DFT results

* MgRhF$_{6}$ in R$\bar{3}$, no. 148: PBEsol+U (remark: without LO-TO splitting) highest Γ-point phonon frequency 622 cm-1
* SrMo2O4(AsO4)2 in P21/c: r²SCAN (remark: without LO-TO splitting) highest Γ-point phonon frequency 1000 cm-1
* KNiGa2(PO4)3·2H2O in No. 15: r2SCAN+U (remark: without LO-TO splitting) highest Γ-point phonon frequency 3568 cm-1
* Si$_{2}$(CN$_{2}$)N$_{2}$ in Aea2, no. 41: r²SCAN (remark: without LO-TO splitting) highest Γ-point phonon frequency 2333 cm-1
* Ag$_{2}$GeTe$_{2}$Se in Cmc2$_{1}$, no. 36: r2SCAN+rVV10 (remark: without LO-TO splitting) highest Γ-point phonon frequency 244 cm-1
* AgHg$_{2}$BSe$_{4}$ in I$\bar{4}$, no. 82: r2SCAN+rVV10 (remark: without LO-TO splitting) highest Γ-point phonon frequency 542 cm-1
* AgFeO$_{4}$ in P$\bar{1}$, no. 2: r2SCAN+U (remark: without LO-TO splitting) highest Γ-point phonon frequency 1235 cm-1
* La$_{2}$MgRhO$_{6}$ in P2$_{1}$/c, no. 14: PBEsol+U (remark: without LO-TO splitting) highest Γ-point phonon frequency 665 cm-1
* BaAg2GeSe4 in I222: r2SCAN+rVV10 (remark: without LO-TO splitting) highest Γ-point phonon frequency 279 cm-1
* MnMo$_{2}$S$_{4}$ in C2/m, no. 12: r²SCAN (remark: without LO-TO splitting) highest Γ-point phonon frequency 424 cm-1
* CaMnP2O7 in P-1: r2SCAN+U (remark: without LO-TO splitting) highest Γ-point phonon frequency 1171 cm-1
* Pb$_{2}$PdCl$_{6}$ in P2$_{1}$/c, no. 14: r2SCAN+rVV10 (remark: without LO-TO splitting) highest Γ-point phonon frequency 328 cm-1
* Heusler ScPt$_{2}$In: r²SCAN (remark: has imaginary modes; without LO-TO splitting) highest Γ-point phonon frequency 219 cm-1
* AgIn$_{2}$SbO$_{6}$ in R3, no. 146: r²SCAN (remark: without LO-TO splitting) highest Γ-point phonon frequency 654 cm-1
* Cu3Au-type TaIr$_{3}$: r²SCAN (remark: without LO-TO splitting) highest Γ-point phonon frequency 178 cm-1
* SrCu$_{2}$O$_{3}$ in Cmmm, no. 65: PBEsol+U (remark: without LO-TO splitting) highest Γ-point phonon frequency 589 cm-1
* TiVO$_{3}$ in R$\bar{3}$, no. 148: r2SCAN+U (remark: without LO-TO splitting) highest Γ-point phonon frequency 634 cm-1
* ZrVSi$_{2}$O$_{7}$ in C2, no. 5: r2SCAN+U (remark: without LO-TO splitting) highest Γ-point phonon frequency 1182 cm-1
* Y$_{2}$SeF$_{4}$ in R$\bar{3}$m, no. 166: r²SCAN (remark: without LO-TO splitting) highest Γ-point phonon frequency 417 cm-1
* Ca$_{3}$SeS$_{2}$ in P$\bar{3}$m1, no. 164: r²SCAN (remark: without LO-TO splitting) highest Γ-point phonon frequency 311 cm-1
* spinel zinc thioaluminate: r²SCAN (remark: without LO-TO splitting) highest Γ-point phonon frequency 442 cm-1
* InSbF6 in C2/m: r²SCAN (remark: has imaginary modes; without LO-TO splitting) highest Γ-point phonon frequency 553 cm-1
* BaInCrF$_{6}$ in P3m1, no. 156: r2SCAN+U (remark: without LO-TO splitting) highest Γ-point phonon frequency 526 cm-1
* Fe(SeO$_{3}$)F in P2$_{1}$/c, no. 14: r2SCAN+U (remark: without LO-TO splitting) highest Γ-point phonon frequency 846 cm-1
* Pb2P3O10 in Cm: r²SCAN (remark: has imaginary modes; without LO-TO splitting) highest Γ-point phonon frequency 1144 cm-1
* MgNiCoF6 in P-31c: r2SCAN+U (remark: without LO-TO splitting) highest Γ-point phonon frequency 545 cm-1
* YCoSi$_{2}$ in Cmcm, no. 63: r²SCAN (remark: without LO-TO splitting) highest Γ-point phonon frequency 430 cm-1
* Ba3Cr2MoO9 in P63/mmc: r2SCAN+U (remark: without LO-TO splitting) highest Γ-point phonon frequency 756 cm-1
* gallium(II) selenide (GaSe) in P$\bar{6}$m2, no. 187: r2SCAN+rVV10 (remark: without LO-TO splitting) highest Γ-point phonon frequency 310 cm-1 [measured: highest zone-centre phonon = 308.5 cm⁻¹ (hexagonal layered, epsilon or beta polytype, single crystal, Raman scattering)]
* AgNiF$_{6}$ in P2$_{1}$/c, no. 14: r2SCAN+U (remark: without LO-TO splitting) highest Γ-point phonon frequency 551 cm-1
* hexagonal yttrium(III) hydroxide: r²SCAN (remark: without LO-TO splitting) highest Γ-point phonon frequency 3798 cm-1
* silver cobalt oxide (AgCoO$_{2}$) in P6$_{3}$/mmc, no. 194: r2SCAN+U (remark: without LO-TO splitting) highest Γ-point phonon frequency 705 cm-1